Simulation summary

r²SCAN gives HfFe4Al8 (space group I4/mmm) (at 5 GPa) a density of states within about 0.4 eV of the Fermi level of 0.416 states/eV per atom, a spin polarisation near the Fermi level of -23.88 %, a shear modulus (Hill average) of 106.8 GPa, a Young's modulus (Hill average) of 261.1 GPa, an elastic constant C11 of 346.5 GPa and an elastic constant C12 of 59.20 GPa.
GGA-PBEsol predicts that MnFePt2Ni4 (space group P-4m2, no. 115) has a net magnetic moment of 0.99 μB per atom.
TM gives WAu3 (space group Pmmn) a formation energy of 0.51 eV per atom.
r²SCAN predicts that TaAu5 (space group P4/mmm, no. 123) has a lattice constant a of 2.949 Å, a lattice constant c of 12.09 Å, a density of 18.42 g/cm³, a mean distance to the nearest neighbour of 2.879 Å, a shortest distance from Au to its first shell of neighbours of 2.853 Å and a longest distance from Au to its first shell of neighbours of 2.949 Å.
Measurements on Ag2O (Pn-3m) find a volume of 17.98 Å³/atom (diffraction). r²SCAN gives Ag2O (space group Imma) a volume of 16.5 Å³ per atom.
r²SCAN gives SiTe2 (space group Pa-3, no. 205) (+0.8% uniaxial strain along [111]) a density of states within about 0.4 eV of the Fermi level of 0.558 states/eV per atom, an energy relative to the unstrained cell of 0.355 meV/atom and a uniaxial stress, positive in tension of 0.501 GPa.
v2-sregTM gives RhNi7 (space group Fm-3m, no. 225) (-2.4% biaxial strain in the (001) plane, other dimensions held) a calculated band gap of 0.00 eV.
r²SCAN gives Ti6Ga2O (space group Fm-3m, no. 225) a longitudinal speed of sound in a polycrystal of 6.380 km/s, a transverse speed of sound in a polycrystal of 3.281 km/s and an elastic Debye temperature of 446.4 K.
r²SCAN gives BaIrSiO6 (space group P312, no. 149) (+2.25% shear strain between [0001] and [11-20]) a density of states within about 0.2 eV of the Fermi level of 0.188 states/eV per atom, a spin polarisation near the Fermi level of 64.55 %, a largest spin moment on one atom of 1.520 μB, an energy relative to the unstrained cell of 0.833 meV/atom and a shear stress of 0.806 GPa.
MS-PBEl gives CsKP3 (space group Fmmm, no. 69) (remark: doubtful: it includes the strain energy of another functional's geometry) a formation energy of -0.49 eV per atom.
GGA-PBEsol gives CrPtPd6 (space group P4/mmm, no. 123) a density of states within about 0.2 eV of the Fermi level of 1.449 states/eV per atom, a spin polarisation near the Fermi level of 38.16 %, a shear modulus (Hill average) of 71.30 GPa, a Young's modulus (Hill average) of 191.6 GPa, an elastic constant C11 of 333.6 GPa and an elastic constant C12 of 116.1 GPa.
r²SCAN gives Sc4SiPS2 (space group Cmme, no. 67) a density of states within about 0.4 eV of the Fermi level of 0.236 states/eV per atom.
r²SCAN predicts that MgPbMn2Te4 (space group R3m, no. 160) (remark: not the ground state) has a formation energy of -0.60 eV per atom.
AM05 gives Ag (space group Im-3m) (at 5 GPa) a density of states within about 0.2 eV of the Fermi level of 0.269 states/eV per atom and a mean Fermi velocity of 14.12 10⁵ m/s.
GGA-PBEsol gives La3LuTe2SeS (space group Pm, no. 6) a density of states within about 0.2 eV of the Fermi level of 0.405 states/eV per atom.
PBEsol+DMFT predicts that Mn3MoO6 (space group R-3) has a largest lasting moment of a d shell in the paramagnet of 4.800 μB and a largest instantaneous moment of a d shell of 4.821 μB.
r²SCAN gives In3AlP3Bi (space group Pm) a mean distance from the Bi site to its 4 nearest neighbours of 2.760 Å.
DD-r2SCANH predicts that BeCuGaSe3 (space group Cc, no. 9) has a calculated band gap of 2.06 eV.
SOGGA11-X predicts that Mn2GeBr6 (space group P-31m, no. 162) has a net magnetic moment of 1.11 μB per atom.
BEEF-vdW gives Sb4S3 (space group R-3m) (+2% biaxial strain in the (0001) plane) a volume of 28.2 Å³ per atom.
Experiment gives unstrained SnS (Pnma) a smallest direct gap of 1.23 eV (20 K, photoreflectance). optB88-vdW predicts that TlI-type SnS (+2% biaxial strain in the (010) plane, other dimensions held) has a calculated smallest direct gap of 0.878 eV.
r²SCAN gives zinc-blende IrN a calculated band gap of 0.00 eV.
HSE gives BSiAsN4 (space group R3, no. 146) a density of 3.143 g/cm³, a mean distance to the nearest neighbour of 1.523 Å, a lattice constant a of 4.689 Å, a lattice constant c of 14.14 Å and a mean distance from the As site to its 4 nearest neighbours of 1.769 Å.
PBEsol+DMFT predicts that V3Se4 (space group P-1) has a calculated band gap of 0.00 eV.